Simulation summary

In2Ge2O7 (space group Fd-3m), neutral Cu interstitial, 44-atom cell, from the pure elements; MACE-MPA-0 (machine-learned potential); formation energy: 3.60 eV
HfNbS4 (space group P-3m1), neutral S vacancy (next to 3 Hf), 24-atom cell, from the pure elements; r2SCAN+D3(BJ); formation energy: 4.36 eV
beta-indium(II) selenide, neutral O in an interstitial position, under -4.5% of biaxial strain in the (0001) plane, 32-atom cell; PBE+D3(BJ); largest shift of a host atom: 0.861 Å
Pb7S6Se (space group R-3m), Br substitutional on S (site 2 of 3), 5.56% Br; SCAN; calculated widest gap near the Fermi level: 0.649 eV; calculated gap between filled and empty levels: 0.000 eV
GaSnTe2(110) surface (space group P4/mmm), 12.2 Å film; PBEsol; density of states within about 0.2 eV of the Fermi level: 0.441 states/eV per atom
K2CdSe2O6 (space group R-3m), Al substitutional on Se, 1 in 8; r²SCAN (remark: doubtful: two programs disagree under PBEsol); substitution energy: -1.86 eV
Ag3InBi2O6 (space group C2/m); PBEsol (remark: doubtful: the cell and its end members may not have kept one structure); energy of mixing from AgInO2 and AgBiO2 in the R-3m structure: -8.939 meV/atom
rhombohedral antimony(III) selenide (space group R-3m), sheet, 2 layers; PBE+D4; ionization energy: 5.16 eV; vs measured: Sb2Se3 (orthorhombic, Pbnm setting, Pnma): ionisation energy = 5.13 eV ((100) face, XPS valence band edge and secondary electron cut-off)
SiGe (space group P-6m2), (0001) surface, 6.5 Å film, hydrogen-capped; r²SCAN; surface energy relative to the bulk and H2 molecules: 0.273 J/m²
TiCrSi2(100) surface (space group Imm2), 7.4 Å film; PBEsol (remark: doubtful); mean distance to the nearest neighbour: 2.424 Å; distance between the film's outermost nuclei: 5.960 Å; shortest distance between two atoms: 2.357 Å
magnesium metastannate, (0001) film, about 10 Å thick, with Ca for the outermost Mg; revPBE+D3; electron affinity: 0.97 eV
CdMnSe2 (space group R3m), (11-20) surface, 8.6 Å film; PBEsol; largest spin moment on one atom: 4.264 μB
Ag3Cr3Se2STe3 (space group Cm); rSCAN; magnetic moment: 0.75 μB per atom
rock-salt RbF (space group Fm-3m), (001) surface, 17.2 Å film; PBE+D3(BJ); electron affinity: 0.81 eV
Pd2InSb(100) surface (space group Pmn21), 5.9 Å film; PBEsol; mean distance to the nearest neighbour: 2.633 Å; distance between the film's outermost nuclei: 4.082 Å; shortest distance between two atoms: 2.606 Å
SnGe3S2Se2 (space group Pm), neutral Sn antisite on the Ge site (site 4 of 4), 32-atom cell; rVV10; calculated widest gap near the Fermi level: 0.911 eV; calculated gap between filled and empty levels: 0.911 eV
NaH2OCl (space group Cmcm); SevenNet-0 (machine-learned potential); volume: 14.5 Å³ per atom
chalcopyrite CuGaS2 (space group I-42d), Al substituting for Ga, 1 in 8; PBEsol; lattice constant a: 5.307 Å; lattice constant c: 10.53 Å; mean distance from the doped site to its 4 nearest neighbours: 2.277 Å; change in volume per atom: -0.254 %
Zr2N (space group P42/mnm); r²SCAN; density of states within about 0.2 eV of the Fermi level: 0.452 states/eV per atom
Ge4STeSe2 (space group Pm); LDA; formation energy: -0.19 eV per atom
GaP (space group I-4m2), Zn substituting for Ga, under +1.5% of biaxial strain in the (001) plane, 25% Zn; PBEsol; lattice constant a: 3.901 Å; lattice constant c: 5.309 Å; mean distance from the doped site to its 4 nearest neighbours: 2.347 Å; change in volume per atom: -0.983 %
BaMn2P2(101) surface (space group I4/mmm), 3.6 Å film; r²SCAN; density of states within about 0.2 eV of the Fermi level: 0.566 states/eV per atom; spin polarisation near the Fermi level: 6.40 %; largest spin moment on one atom: 3.016 μB
RuNiSi4(101) surface (space group P4/mmm), 6.4 Å film; r²SCAN; work function: 5.13 eV
Sr4Bi3 (space group I-43d); PBE (remark: doubtful); density of states within about 0.4 eV of the Fermi level: 0.519 states/eV per atom